First-principles data

| Formula | Space group | Case | Functional | Remark | Result | measured |
|---|---|---|---|---|---|---|
| PtBi2 | I4/mmm | - | rSCAN | - | density of states within about 0.2 eV of the Fermi level 0.409 states/eV per atom; mean Fermi velocity 8.275 10⁵ m/s | - |
| CaPtCdSn | Amm2, orthorhombic | +3% biaxial strain in (010), no Poisson relaxation | DFT-PBE | - | density of states within about 0.2 eV of the Fermi level 0.360 states/eV per atom | - |
| Mo6PtAl | P-4m2, tetragonal | - | SevenNet-0 (machine-learned potential) | - | lowest optical phonon at the zone centre (negative if imaginary) 66.37 cm⁻¹ | - |
| Pb4Al2TaNbO12 | I4/mmm, tetragonal | - | r²SCAN+rVV10 | without LO-TO splitting | top optical phonon 939 cm⁻¹ | - |
| HgSiNP | P3m1, trigonal | - | optB88-vdW | - | shear modulus (Hill average) 40.21 GPa; Young's modulus (Hill average) 104.5 GPa; elastic constant C11 137.7 GPa; elastic constant C12 50.84 GPa; elastic constant C13 49.59 GPa; elastic constant C33 219.5 GPa | - |
| Pb3CdSe4 | C2/m, monoclinic | +1.5% biaxial strain parallel to (100) | rSCAN | - | hole mass (harmonic mean over directions) 0.256 m_e; energy relative to the unstrained cell 2.832 meV/atom; mean in-plane stress, positive in tension 1.089 GPa | - |
| geikielite (MgTiO3) | R-3, rhombohedral | - | hybrid DFT (HSE06) | - | calculated smallest direct gap 5.159 eV | band gap 3.7 eV (geikielite) |
| TaNb2VO10 | Pm | +2.4% uniaxial strain along [010], other dimensions held | hybrid DFT (HSE06) | - | calculated smallest direct gap 2.954 eV | - |
| HfSSe | C2/m | +1.2% shear strain between [010] and [100] | PBE+D3(BJ) | - | lowest optical phonon at the zone centre (negative if imaginary) 55.19 cm⁻¹ | - |
| Nb3Se4 | P63/m, hexagonal | - | DFT-PBEsol | - | density of states within about 0.4 eV of the Fermi level 0.419 states/eV per atom; shear modulus (Hill average) 50.33 GPa; Young's modulus (Hill average) 126.1 GPa; elastic constant C11 125.5 GPa; elastic constant C12 40.77 GPa; elastic constant C13 71.16 GPa | - |
| MgCuZn2O4 | Cm, monoclinic | - | MACE-MPA-0 (machine-learned potential) | - | energy of formation -1.59 eV per atom | - |
| rocksalt YN | Fm-3m, cubic | - | DFT (r2SCAN) | - | volume 14.7 Å³ per atom | volume 14.50 Å³/atom (diffraction) |
| Ag2CdPb | Fm-3m, cubic | fixed Li2CdPb cell | DFT (r2SCAN) | - | calculated band gap 0.00 eV | - |
| Mg2GeSiO6 | Cc, monoclinic | - | MACE-MPA-0 (machine-learned potential) | - | energy of formation -2.63 eV per atom | - |
| Pb8SeTe7 | C2/m, monoclinic | +0.8% axial strain in the [010] direction | GFN1-xTB (tight binding) | - | volume 29.6 Å³ per atom | - |
| ZnSiN2 | P3m1 | - | SevenNet-l3i5 (machine-learned potential) | - | energy of formation -0.50 eV per atom | - |
| Pb2Si | Imm2, orthorhombic | at a pressure of 4 GPa | DFT-PBEsol | - | lattice constant a 4.347 Å; lattice constant b 13.23 Å; lattice constant c 6.346 Å; density 8.054 g/cm³; mean distance to the nearest neighbour 2.655 Å; mean distance from the Pb site to its 4 nearest neighbours 2.757 Å | - |
| wurtzite InP | P63mc | +3% uniaxial strain along [0001] | DFT-PBE | - | mean transverse strain -0.577 % | - |
| Sc2CoMoO6 | C2/m | - | DFT-PBE | doubtful | density 4.822 g/cm³; mean distance to the nearest neighbour 1.993 Å; lattice constant a 9.734 Å; lattice constant b 5.544 Å; lattice constant c 5.038 Å; β of the conventional cell 120.3 ° | - |
| SrAl2ZrO6 | P4/mmm, tetragonal | - | DFT-PBE | - | mean electron mass 0.61 electron masses | - |
| WSSe | P-6m2, hexagonal | - | HSE06@PBE | - | calculated smallest direct gap 1.539 eV | WSSe (alloy, P63/mmc): optical gap 1.77 eV (1 layer, micro-photoluminescence peak) |
| Sn5Ge7 | C2, monoclinic | +3% biaxial strain in (010), no Poisson relaxation | hybrid DFT (HSE06) | - | calculated smallest direct gap 0.320 eV | - |
| AlBiSc2O6 | R32, rhombohedral | - | PW91 | - | mean electron mass 0.86 electron masses | - |
| dolomite-type MgCdC2O6 | R-3 | - | DFT-PBE | - | lowest optical phonon at the zone centre (negative if imaginary) 132.0 cm⁻¹; mean electronic relative permittivity 3.066; long-wavelength refractive index (mean over directions) 1.751; birefringence (extraordinary less ordinary index) -0.231 | - |